monoclinic CaGe2O5, -2% [010] uniaxial strain; AM05; theoretical smallest valence-to-conduction band gap at the same k-point: 2.942 eV
Sn3Ge4C (P3m1, trigonal), +2% strain along [0001], no Poisson relaxation; HSE03; strain-induced change in total energy: 4.505 meV atom⁻¹; longitudinal stress in uniaxial tension (+) or compression (−): 2.934 GPa
VNi2 (I4/mmm, tetragonal); PBEsol+DMFT; long-time d-shell moment in the paramagnet (maximum over sites): 0.271 Bohr magnetons; max. instantaneous d moment: 1.892 Bohr magnetons; mass enhancement m*/m: 1.387
Cu2Ga2STe3 (C2, monoclinic); r2SCAN; theoretical bandgap: 0.77 eV
Cu2VTeS3 (Cm, monoclinic), (001) plane strained biaxially by +1.5%; rVV10; lowest q = 0 optical phonon frequency ν_opt (minus sign if imaginary): 72.71 cm-1
CrTiSi3C5 (P3m1, trigonal); HISS; maximum site-projected spin moment: 2.235 Bohr magnetons
α-V2O5 (Pmmn); PET-MAD-S 1.6 (machine-learned potential); mean atomic volume: 13.0 Å^3/atom; vs lab value: volume 12.91 Å³/atom (diffraction)
WRu2Pt (P4/mmm, tetragonal); BEEF-vdW; electronic DOS in a window of about ±0.2 eV centered on the Fermi energy: 0.515 states/eV per atom; ⟨vF⟩: 5.160 10⁵ m/s; free-carrier plasma energy averaged over all directions: 5.420 eV; Drude ħω_p (ab-plane component): 5.587 eV; intraband plasma energy for polarisation parallel to the c axis: 5.069 eV; direction-averaged ρλ: 10.92 10⁻¹⁶ Ω m²